DFT results

Within GGA-PBEsol, a Si atom occupying a N lattice site (SiN) (site 3 of 4) in monoclinic Sr<sub>2</sub>NbN<sub>3</sub> [No. 15] (1 in 12) is found to have a substitutional energy of 3.48 eV.

Within GGA-PBEsol, a neutral Si monovacancy (VSi) in tetragonal Fe<sub>5</sub>Al<sub>4</sub>Si [No. 123] (40-atom cell, from the pure elements) (remark: doubtful) is found to have a formation energy of 3.75 eV.

Within LAK, Ta2Pt2SiGe [Pmn21] (remark: doubtful: it includes the strain energy of another functional's geometry) is found to have a ΔE<sub>mix</sub> vs. Pnma TaPtSi and Pnma TaPtGe of 5.112 meV per atom.

orthorhombic CrCoP [No. 62] was studied in HSE (remark: doubtful: it includes the strain energy of another functional's geometry), where its E<sub>form</sub> equals -0.39 eV per atom.

Within HSE, A15 Ti<sub>3</sub>Au is found to have a near-Fermi-level density of states (DOS, window half-width ≈ 0.4 eV) of 0.655 states/eV per atom.

The (100) facet of tetragonal SrRhZn [No. 129] (6.7 Å film) was studied in GGA-PBEsol, where its near-Fermi-level density of states (DOS, window half-width ≈ 0.2 eV) equals 0.407 states/eV per atom.

Within WC, the (110) facet of tetragonal Rb<sub>5</sub>Cl<sub>4</sub>I [No. 139] (10.1 Å film) is found to have an EA of 0.77 eV.

rhombohedral Cu<sub>6</sub>Al [No. 166] was studied in PET-OMat-S (machine-learned potential), where its E<sub>form</sub> equals -0.01 eV per atom.

Within MACE-MPA-0 (machine-learned potential), tetragonal Sc<sub>4</sub>Mn<sub>4</sub>Pb<sub>3</sub>Si [No. 107] is found to have a bulk modulus B of 67 GPa.

Within PET-OMAD-S (machine-learned potential), orthorhombic Hf<sub>2</sub>SnN<sub>4</sub> [No. 63] is found to have a volume of 12.0 A^3/atom.

The (100) facet of tetragonal YAgSe<sub>2</sub> [No. 113] (9.9 Å film) was studied in r²SCAN, where its γ<sub>surf</sub> equals 0.56 J/m2.

Within HISS, the (100) facet of monoclinic CdSbP [No. 5] (4.4 Å film) is found to have a theoretical E<sub>g</sub> of 1.77 eV.

Neutral Ti on the Ni site (TiNi) in monoclinic Ti<sub>3</sub>Ni<sub>4</sub>Si<sub>4</sub> [No. 12] (33-atom cell, from the pure elements) was studied in optB88-vdW (remark: doubtful: it includes the strain energy of another functional's geometry), where its formation energy equals 2.19 eV.

Within WC, a Ge atom occupying an In lattice site (GeIn) in a sheet of InSbO<sub>3</sub> (1 in 6) is found to have an EA of 3.07 eV.

A Si atom occupying a Se lattice site (SiSe) in zinc-blende ZnSe (1 in 16) was studied in r²SCAN, where its net μ<sub>spin</sub> per cell equals 2 μ_B and its maximum local spin moment equals 0.475 μ_B.

Within B1WC, post-perovskite MgGeO<sub>3</sub> is found to have a theoretical widest gap in the density of states around E<sub>F</sub> of 4.447 eV and a theoretical electronic gap between occupied and empty levels of 4.447 eV. When MgGeO3 (Pbca) is measured, the optical gap is 5.68 eV (polycrystal, 295 K, diffuse reflectance).

trigonal Fe<sub>2</sub>Co [No. 164] was studied in PBEsol+DMFT, where its largest long-lived d-shell local moment in the paramagnetic state equals 1.926 μ_B and its largest unscreened (instantaneous) d-shell local moment equals 2.420 μ_B.

Within r²SCAN, a Hf atom occupying a Nb lattice site (HfNb) in trigonal Nb<sub>2</sub>C [No. 164] (1 in 18) is found to have a length of lattice vector a of 3.137 Å, a unit cell dimension c of 4.994 Å, an average distance from the dopant site to its 3 nearest neighbors of 2.256 Å and a ΔV<sub>atom</sub>/V<sub>atom</sub> of 0.663 %.

tetragonal SrCuCl<sub>4</sub> [No. 140] was studied in PET-OMat-S (machine-learned potential), where its E<sub>form</sub> equals -1.64 eV per atom.

A Zn atom occupying a Si lattice site (ZnSi) in cubic TiMnRuSi [No. 216] (1 in 8) was studied in GGA-PBEsol, where its near-Fermi-level density of states (DOS, window half-width ≈ 0.4 eV) equals 0.820 states/eV per atom, its spin polarization P close to the Fermi level equals -57.73 %, its net μ<sub>spin</sub> per cell equals 9.025 μ_B and its maximum local spin moment equals 1.546 μ_B.

A neutral Te monovacancy (VTe) (site 1 of 2) in rhombohedral CsCrTe<sub>2</sub> [No. 160] (28-atom cell, from the pure elements) was studied in DFT-LDA (remark: doubtful: it includes the strain energy of another functional's geometry), where its formation energy equals 2.53 eV.

A neutral Ge monovacancy (VGe) in orthorhombic RuNiGe<sub>4</sub> [No. 69] (24-atom cell) was studied in GGA-PBEsol, where its near-Fermi-level density of states (DOS, window half-width ≈ 0.4 eV) equals 0.438 states/eV per atom.

Within r²SCAN, hexagonal CrMoPt<sub>6</sub> [No. 187] (remark: doubtful: two programs disagree under PBEsol) is found to have a crystallographic density D<sub>x</sub> of 18.14 g/cm³, a mean nearest-neighbor separation of 2.738 Å and a mean Cr–neighbor distance (12 nearest neighbors) of 2.774 Å.

The (101) surface of Ba5AgZn4 [P4/mmm] (11.8 Å film) was studied in r2SCAN+SOC, where its near-Fermi-level density of states (DOS, window half-width ≈ 0.2 eV) equals 0.845 states/eV per atom.